First-principles data

Calculations on monoclinic Pb₇ZnSn₈Te₁₆ [Cm] with HSEsol yield a calculated band gap of 0.2 eV.

With PBEsol, we obtain for B1 YBi an energy of formation of -1.0 eV per atom. Experimentally, YBi (Fm-3m) has a formation enthalpy of -44 kcal/mol (NaCl type).

Calculations on wurtz-stannite Cu₂MgSiS₄ with HSEsol yield a volume of 18 Å³ per atom. Experimentally, it has a volume of 18.83 Å³/atom (293 K, diffraction).

Calculations on trigonal ordered Mg₀.₂Cd₀.₈O [P3m1] with r2SCAN, without spin-orbit coupling, over all directions yield a mean electron mass of 0.18 electron masses.